- cobalt phosphorus trisulfide [C2/m]: r2SCANh spin moment of Co 2.56 μB [expt.: ordered moment = 3.5 μB (monoclinic layered, single crystal, for Co, 10 K, single-crystal neutron diffraction)]
- vanadium(III) chloride [R-3]: r2SCAN0 calculated band gap 3.82 eV [expt.: VCl3 (R-3): band gap = 2.08 eV (film, 1 layer, 4.3 K, scanning tunnelling spectroscopy)]
- monoclinic tungsten dioxide [P2<sub>1</sub>/c]: r2SCANh lattice constant a 5.541 Å, lattice constant b 4.908 Å, lattice constant c 5.662 Å, cell angle β 120.91 degrees [expt.: a = 4.86, c = 2.77 Å (distorted rutile, rutile-type subcell of distorted form, on the paper's own axes)]
- cadmium silicon phosphide [I-42d]: MS2 volume 21.0 Å³/atom
- tungsten ditelluride [Pmn2<sub>1</sub>]: RPBE (remark: it relaxed far from the starting structure) volume 36.1 Å³/atom
- A15 V3Ir [Pm-3n]: MS2 lattice constant a 4.741 Å [expt.: a = 4.786 Å (diffraction)]
- rhombohedral Bi2Se3 [R-3m]: optB86b-vdW lattice constant a 4.164 Å, lattice constant c 28.916 Å [expt.: a = 4.14, c = 28.7 Å (tetradymite, 298 K)]
- CuCaP<sub>2</sub>O<sub>7</sub> [P2<sub>1</sub>/c]: LDA formation energy -2.50 eV/atom
- Rh2TiSn [I4/mmm]: PBEsol formation energy -0.76 eV/atom
- cementite (iron carbide) [Pnma]: LDA spin moment of Fe 0.56 μB
- Ni3TeO6 [R3]: PBEsol lattice constant a 5.071 Å, lattice constant c 13.749 Å [expt.: a = 5.109, c = 13.767 Å (292 K, diffraction)]
- β-GaNi: PBE lattice constant a 2.921 Å [expt.: a = 2.88 Å (CsCl type)]